DFT results

## orthorhombic lanthanum gallium telluride (La<sub>2</sub>GaTe) [No. 63]
DFT (PBEsol) results
D(E) averaged from about 0.2 eV below to about 0.2 eV above E<sub>F</sub>: 0.779 states/eV per atom
Hill shear modulus: 28.19 GPa
polycrystalline Young's modulus (Hill): 72.42 GPa
Poisson's ratio from the Hill-averaged bulk and shear moduli: 0.285
polycrystalline longitudinal sound velocity: 3.783 km/s
speed of sound (shear waves, polycrystal): 2.075 km/s

## hexagonal WRh<sub>3</sub> intermetallic [No. 194]
DFT (PBEsol) results
mean atomic volume: 14 Å³ per atom
measured: volume = 14.00 Å³/atom (diffraction)

## D019 MoCo<sub>3</sub> [No. 194], +1% isotropic strain within the (0001) plane
DFT-LDA results
magnetic moment per atom: 0.0 μB per atom

## rhombohedral Na<sub>2</sub>ZrTeO<sub>6</sub> [No. 148]
HSE06 hybrid DFT results
calculated smallest valence-to-conduction band gap at the same k-point: 4.826 eV

## Fe2B [I4/mcm], at 3 GPa
DFT-LDA results
magnetic moment per atom: 1.0 μB per atom
measured: Fe2B (Al2Cu type, I4/mcm) at ambient pressure: saturation moment per atom = 1.28 μB (bulk magnetic measurements)

## tetragonal silver bismuth oxide (Ag<sub>3</sub>BiO<sub>4</sub>) [No. 121]
r2SCAN meta-GGA results
mean atomic volume: 17 Å³ per atom

## tetragonal BaRuPF [No. 129]
DFT (PBEsol) results
mean atomic volume: 19 Å³ per atom

## LuMnRuGe2 [I-4m2]
MACE-MPA-0 (machine-learned potential) results
minimum optical phonon frequency ω<sub>min</sub> at the Γ point (imaginary modes negative): 41.96 1/cm

## ReOF4 [C2/c]
DFT (PBEsol) results
magnetic moment per atom: 0.2 μB per atom

## SrGeCl6 [R-3m]
PET-MAD-S 1.6 (machine-learned potential) results
bulk elastic modulus: 15 GPa

## L12 FePd<sub>3</sub>, pressure: 2.5 GPa
HSEsol results
calculated energy band gap: 0.0 eV
measured: FePd3 (Pm-3m) at ambient pressure: band gap = 0 eV (a metal, no gap)

## rhombohedral BeMg<sub>3</sub>S<sub>2</sub>Se<sub>2</sub> [No. 160], -0.75% isotropic strain within the (10-10) plane
TASK results
remark: doubtful
CBM effective mass: 0.42 mₑ

## rhombohedral scandium indium gallium oxide (Sc<sub>2</sub>InGaO<sub>6</sub>) [No. 146], +1.5% [11-20] uniaxial strain
MACE-MPA-0 (machine-learned potential) results
mean atomic volume: 12 Å³ per atom

## beta-Hf
LAK results
D(E) averaged from about 0.2 eV below to about 0.2 eV above E<sub>F</sub>: 2.062 states/eV per atom
mean Fermi velocity ⟨v<sub>F</sub>⟩: 3.593 10⁵ m/s

## orthorhombic calcium silver phosphide (CaAg<sub>4</sub>P<sub>2</sub>) [No. 65]
PET-MAD-S 1.6 (machine-learned potential) results
minimum optical phonon frequency ω<sub>min</sub> at the Γ point (imaginary modes negative): 67.62 1/cm

## trigonal strontium magnesium hydride (Sr<sub>2</sub>MgH<sub>6</sub>) [No. 164], ε = +2% along [11-20], all other strain components zero
HSE06 hybrid DFT results
remark: doubtful
directional harmonic mean hole mass ⟨1/m<sub>h</sub>*⟩⁻¹: 0.525 mₑ